Simulation summary

Task: estimate the PET-OMat-S (machine-learned potential) result for Mg3SnSe4 (I-42m).
Answer: volume 29.7 Å³/atom

Task: estimate the GW (G0W0 from r2SCAN) result for Ba2HgAs2 (Cmc21) (-2.4% biaxial strain in the (001) plane).
Answer: computed band gap 0.54 eV

Task: estimate the r2SCAN+D3(BJ) result for Cu2Te3 (R-3m).
Answer: computed band gap 0.00 eV

Task: estimate the PBEsol result for CoNi2Si4 (R-3m).
Answer: volume 12.6 Å³/atom

Task: estimate the TM result for Y2AuCu (Pmc21) (remark: doubtful: it includes the strain energy of another functional's geometry).
Answer: formation energy -0.48 eV/atom

Q: What does MACE-MPA-0 (machine-learned potential) give for CsHg (Pm-3m)?
A: The volume is 50.6 Å³/atom.

Task: estimate the MACE-MPA-0 (machine-learned potential) result for MnAu2Ga (Fm-3m).
Answer: formation energy -0.13 eV/atom

Task: estimate the r2SCAN result for Mo2InGaO8 (Imm2) (+3% shear strain between [001] and [010]).
Answer: computed band gap 0.00 eV

Q: What does SevenNet-l3i5 (machine-learned potential) give for RbBrF (I4/mmm)?
A: The bulk modulus is 18 GPa.

Q: What does HSE06 give for SrMg2Sb2O8 (R-3)?
A: The computed smallest direct gap is 3.897 eV.

Q: What does TASK give for GdCuOSe (P4/nmm)?
A: The magnetic moment is 1.75 μB/atom.

Q: What does r2SCAN give for ZrNbCu2Sn4 (Cmm2) (P4mm order)?
A: The volume is 19.4 Å³/atom.

Q: What does HSE06 give for NaNbSe2 (P-6m2) (on the lattice of NaNbS2)?
A: The computed band gap is 0.98 eV.

Q: What does r2SCAN give for Hg3Bi3Te5Se (Cm) (remark: doubtful: the cells may differ in a second way, such as a distortion that only some of them made, so their differences needn't come from the stated change)?
A: The density is 8.470 g/cm³.

Q: What does r2SCAN+rVV10 give for HfTaS3Te (P3m1)?
A: The volume is 22.7 Å³/atom.

Task: estimate the r2SCAN result for Sc6ZrTa (Pmm2).
Answer: volume 23.1 Å³/atom

Q: What does PBEsol give for scheelite-type PbWO4?
A: The computed band gap is 3.06 eV.
Measurements on it find an optical gap of 4.3 eV (exciton peak from polarized reflectivity).

Task: estimate the AM05 result for Na2H4GaO4Cl (P4/nmm).
Answer: computed smallest direct gap 4.279 eV

Q: What does PET-OMat-S (machine-learned potential) give for TiRhAgAl (I-4m2)?
A: The volume is 15.6 Å³/atom.

Task: estimate the PET-MAD-S 1.6 (machine-learned potential) result for In2Ga3P4Sb (Cm) (remark: without LO-TO splitting).
Answer: highest zone-center phonon 358 cm-1

Q: What does r2SCAN give for FeNi2Ga (P4/mmm) (remark: doubtful)?
A: The volume is 11.7 Å³/atom.

Task: estimate the MACE-MPA-0 (machine-learned potential) result for Mn2Fe3Ni2 (I4mm) (remark: without LO-TO splitting).
Answer: highest zone-center phonon 260 cm-1

Q: What does PBEsol give for MnRh2In (P4/mmm) (+2% biaxial strain in the (001) plane)?
A: The magnetic moment is 1.06 μB/atom.

Q: What does TASK give for YB6 (Pm-3m)?
A: The density of states within about 0.4 eV of the Fermi level is 0.113 states/eV per atom.